Within r²SCAN, Zr2Al3C4 [P63/mmc] is found to have an elongation of the equilibrium shape of 1, a flatness of the equilibrium shape of 1.16, a mean surface energy of the equilibrium shape of 2.067 J/m² and a formation energy of a 5 nm particle of -0.398 eV per atom.
Zr3SnC [Pm-3m] was studied in r2SCAN+rVV10, where its bulk modulus equals 143 GPa.
Within r2SCAN+U, MnP4O11 [P21/c, monoclinic] (face: (0 1 0)) is found to have an overpotential of oxygen evolution of 1.01 V, a free energy of the step from OH to O of 2.24 eV and a free energy of adsorbed OH of 1.50 eV.
Within HSE06, ZnMgSeS [R3m, rhombohedral] is found to have a calculated least direct gap of 2.98 eV, a density of 3.62 g/cm³ and an energy above competing phases of 22 meV/atom.
Within r²SCAN, SnPb3O8 [P3221, trigonal] is found to have a density of 7.31 g/cm³, an energy above competing phases of 347 meV/atom and a cohesive energy of 3.71 eV/atom.
Within r²SCAN, alpha-Th is found to have a density of 12.00 g/cm³, an energy above competing phases of 0 meV/atom, a cohesive energy of 5.92 eV/atom and a states at Fermi level of 1.16 per eV per atom. As measured, it has a density of 11.694 g/cm³ (cubic, 298 K) and a cohesive energy of 598.3 kJ/mol, or 6.201 eV per atom (standard enthalpy of atomisation).
Ta5Ru [C2/m] was studied in r2SCAN, quasi-harmonic to first order, where its mean linear thermal expansion at 300 K by r2SCAN equals 6.0 10⁻⁶/K, its mean linear thermal expansion from 300 to 1000 K by r2SCAN equals 6.2 10⁻⁶/K, its mean Grüneisen parameter at 300 K by r2SCAN equals 1.70 and its thermal pressure coefficient at 300 K by r2SCAN equals 4.01 MPa/K.
Within r²SCAN, a Co5Fe2Si(0 1 0) slab [Pbam, orthorhombic] is found to have a surface energy of 2.32 J/m2.
Ag2S [Cmcm] was studied in r²SCAN, where its energy of formation equals -0.13 eV/atom. As measured, Ag2S (P21/c) has a formation enthalpy of -32 kJ/mol (298 K, thermochemical tables).
Within r2SCAN+rVV10, against HSE06's band edges, interstitial Li in W2NCl9 [P21/c] is found to have a defect's donor level, below the conduction-band bottom of 0.86 eV and a defect's deepest level, from the nearer band edge of 0.86 eV.
Hydrogen at an interstitial site (H_i) in HgCuAgSiSe4 [I-4, tetragonal] was studied in the study of a defect (r2SCAN, against HSE06's band edges), where its defect's formation energy in mid-gap, under the growth that favours it equals 1.23 eV.
Within r²SCAN, an A15 SnTa3(1 0 0) slab is found to have a work function of 4.03 eV.